Calculated properties

CuAg₃Co₂ (P2/m, #10), under 3 GPa | PBE | net magnetic moment 0.55 μB per atom
VF2 (P42/mnm), +1% biaxial strain in the (001) plane, other dimensions held | PBEsol | net magnetic moment 1.00 μB per atom
VW₂HfO₈ (P4̄m2, #115) | r2SCAN | net magnetic moment 0.14 μB per atom
Fe₂CuSr₂O₅ (Immm, #71) | r2SCAN | net magnetic moment 0.00 μB per atom
manganese monoselenide (MnSe) (R3̄m, #166) | WC | net magnetic moment 0.00 μB per atom
L12 Fe3Pt (Pm-3m), +2% biaxial strain in the (001) plane | PBE | net magnetic moment 2.12 μB per atom [expt.: unstrained Fe3Pt (Cu3Au (L1_2) type, ordered, Pm-3m): saturation moment per atom 2.2 μB (extrapolated to 0 K, magnetization)]
Bi₃Eu (P4/mmm, #123), (001) in-plane biaxial strain of +0.75% | AM05+U | net magnetic moment 0.00 μB per atom
MnFePt6 (P4/mmm) | PBE | net magnetic moment 1.09 μB per atom
CrCdNa₂F₇ (Ima2, #46) | r2SCAN | net magnetic moment 0.27 μB per atom
cubic potassium trifluoromanganate | HSEsol | net magnetic moment 0.00 μB per atom
Cu₅Pd₅EuK (Cmm2, #35) | r2SCAN | net magnetic moment 0.55 μB per atom
CrNaSe₂ (R3̄m, #166), applied [0001]–[11̄00] shear of +1.5% | SCAN | net magnetic moment 0.75 μB per atom [expt.: unstrained CrNaSe2 (R-3m): saturation moment per atom 0.75 μB (single crystal, in a saturating field, 2 K, SQUID magnetometry)]
Co4AlSiO8 (F-43m), +1.2% uniaxial strain along [111] | PBE | net magnetic moment 0.93 μB per atom
L12 FeNi₃ (Pm3̄m, #221) | r2SCAN | net magnetic moment 1.32 μB per atom [expt.: saturation moment per atom 1.22 μB (single crystal, 300 K, atomically ordered, volume magnetization)]
NiF2 (P42/mnm), on the lattice of MnF2 | LDA | net magnetic moment 0.00 μB per atom
NiCoSi (F4̄3m, #216) | PBEsol (remark: doubtful) | net magnetic moment 0.47 μB per atom